Q: What does evGW@r2SCAN give for Pb3CdSe4 (I4/mmm)?
A: The calculated smallest valence-to-conduction band gap at the same k-point is 0.733 eV and the 50th-percentile optical transition energy is 3.072 eV.

Q: What does HSE06 hybrid DFT give for Rb2Pb2PAs (P3m1)?
A: The calculated smallest valence-to-conduction band gap at the same k-point is 0.959 eV.

Task: estimate the DD-r2SCANH result for BaBe2CdB2O6F2 (P-3) (on the lattice of BaBe2ZnB2O6F2).
Answer: calculated smallest valence-to-conduction band gap at the same k-point 8.765 eV

Task: estimate the HSE06+D3(BJ) result for C28H32CdO9 (C2) (at 3 GPa).
Answer: calculated smallest valence-to-conduction band gap at the same k-point 3.587 eV and directionally averaged hole effective mass (harmonic mean) 4.533 m_0

Q: What does DFT (PBEsol) give for Ca3CdS4 (Pmmm)?
A: The calculated smallest valence-to-conduction band gap at the same k-point is 2.194 eV.

Task: estimate the HSE06 hybrid DFT result for MgCd2SSe2 (Imm2).
Answer: calculated smallest valence-to-conduction band gap at the same k-point 2.155 eV, G_H 17.58 GPa, Young's modulus (Voigt–Reuss–Hill average) 47.45 GPa, VRH Poisson's ratio 0.350, polycrystalline longitudinal sound velocity 4.098 km/s and v_t (polycrystal) 1.969 km/s

Q: What does DFT (PBEsol) give for Cs2TlCl5 (I4mm)?
A: The calculated smallest valence-to-conduction band gap at the same k-point is 2.363 eV.

Q: What does HSE06 hybrid DFT give for KNaSr2Cl6 (R3) (+0.75% uniaxial strain along [11-20])?
A: The calculated smallest valence-to-conduction band gap at the same k-point is 6.648 eV, the E_strain is 0.087 meV/atom and the uniaxial stress (tension positive) is 0.155 GPa.

Q: What does HSE06 hybrid DFT give for B3 MgSe (-3% biaxial strain in the (001) plane)?
A: The calculated smallest valence-to-conduction band gap at the same k-point is 3.646 eV, the 50th-percentile optical transition energy is 7.451 eV, the E_strain is 7.778 meV/atom and the mean in-plane stress (negative in compression) is -1.635 GPa.
When unstrained MgSe (zinc blende, F-43m) is measured, the band gap is 4.05 eV (300 K).

Task: estimate the DD-r2SCANH result for La2InGaC2O2 (P3m1).
Answer: calculated smallest valence-to-conduction band gap at the same k-point 2.312 eV

Q: What does DD-RSH-CAM give for B5H9 (I4mm)?
A: The calculated smallest valence-to-conduction band gap at the same k-point is 8.926 eV and the 50th-percentile optical transition energy is 12.85 eV.

Task: estimate the HSE06 hybrid DFT result for Cu2HfTe3 (C2/m) (-3.6% uniaxial strain along [100]).
Answer: calculated smallest valence-to-conduction band gap at the same k-point 0.961 eV, E_strain 8.822 meV/atom and uniaxial stress (tension positive) -3.011 GPa

Task: estimate the revPBE0 result for stannite-type Cu2ZnGeS4 (+4.5% shear strain between [001] and [100]).
Answer: calculated smallest valence-to-conduction band gap at the same k-point 2.359 eV and 50th-percentile optical transition energy 7.243 eV
Measurements on unstrained Cu2ZnGeS4 (stannite, I-42m) find a band gap of 2.25 eV (300 K, direct).

Q: What does HSE06 hybrid DFT give for MgGeO3 (R3) (-1.2% biaxial strain in the (0001) plane)?
A: The calculated smallest valence-to-conduction band gap at the same k-point is 4.846 eV, the E_strain is 4.275 meV/atom and the mean in-plane stress (negative in compression) is -5.717 GPa.
In experiments on unstrained MgGeO3 (Pbca), the optical gap is 5.68 eV (polycrystal, 295 K, diffuse reflectance).

Q: What does M11 give for Li2Se (Pn-3m)?
A: The calculated smallest valence-to-conduction band gap at the same k-point is 8.064 eV.

Task: estimate the HSE06 hybrid DFT result for Li3BiSe4 (I-42m).
Answer: calculated smallest valence-to-conduction band gap at the same k-point 1.508 eV

Task: estimate the r2SCAN0 result for Ba2YInAg2S2Se4 (C2/m) (-0.75% uniaxial strain along [100]).
Answer: calculated smallest valence-to-conduction band gap at the same k-point 2.290 eV

Task: estimate the LAK result for Zn4HgS2Te3 (Cm).
Answer: calculated smallest valence-to-conduction band gap at the same k-point 1.269 eV

Q: What does r2SCAN+D3(BJ) give for W2MoS4Te2 (Cm) (+1% uniaxial strain along [010])?
A: The calculated smallest valence-to-conduction band gap at the same k-point is 1.407 eV.

Q: What does LAK give for C26H10F2N4S2 (P-1) (at 3 GPa)?
A: The calculated smallest valence-to-conduction band gap at the same k-point is 0.595 eV.

Task: estimate the HSE06 hybrid DFT result for LiLaTi2O6 (R3).
Answer: calculated smallest valence-to-conduction band gap at the same k-point 4.397 eV and directionally averaged hole effective mass (harmonic mean) 2.698 m_0

Q: What does DFT (PBEsol) give for GaAl2P3 (P3m1) (-0.8% uniaxial strain along [0001])?
A: The calculated smallest valence-to-conduction band gap at the same k-point is 1.956 eV.

Task: estimate the HSE06+D3(BJ) result for W2Mo2S5Te3 (P3m1) (-0.8% uniaxial strain along [11-20]).
Answer: calculated smallest valence-to-conduction band gap at the same k-point 1.001 eV

Q: What does GLLB-SC give for Cd2GeS4 (I-42m)?
A: The calculated smallest valence-to-conduction band gap at the same k-point is 3.638 eV.